| Compound | Symmetry | Case | measured | Method | Result |
|---|---|---|---|---|---|
| Al2RhTi | P4/mmm | - | - | GGA-PBEsol | formation energy from the elements -0.64 eV per atom |
| hexagonal close-packed lutetium | - | pressurized to 1 GPa | Lu (P63/mmc) at ambient pressure: C44 = 26.8 GPa (295 K, measured values compiled by Hearmon), Poisson's ratio = 0.261 (polycrystal, 295 K), longitudinal speed of sound = 2.765 km/s (293 K), transverse speed of sound = 1.574 km/s (293 K), Debye temperature = 185 K (0 K, from elastic constants) | PET-OMAD-S (machine-learned potential) | elastic stiffness c44 22.54 GPa; νH 0.269; vL (polycrystal) 2.839 km/s; transverse acoustic velocity vT in polycrystalline form 1.595 km/s; Debye temperature ΘD from the average sound velocity 177.3 K |